Task: estimate the vdW-DF2 result for Be2Sn2P3As (space group C2).
Answer: vt (polycrystal) 3.356 km/s and Debye temperature from elastic constants 393.2 K

Q: What does LAK give for lead metaantimonate (space group P-31m) (-3% isotropic strain within the (0001) plane)?
A: The directional harmonic mean hole mass ⟨1/mh*⟩⁻¹ is 0.660 mₑ, the strain-induced change in total energy is 26.14 meV/atom and the mean in-plane stress (negative in compression) is -9.147 GPa.

In experiments on unstrained Mo2Ga2C (P63/mmc), the band gap is 0 eV (metallic, no gap).
Task: estimate the PBEsol result for Mo2Ga2C (space group P6_3/mmc) ([0001] axis strained uniaxially by +0.8%).
Answer: calculated bandgap 0.00 eV

Q: What does PBEsol+D3(BJ) give for RbMgBiCl6 (space group P312) (pressure: 4.5 GPa)?
A: The calculated bandgap is 3.68 eV.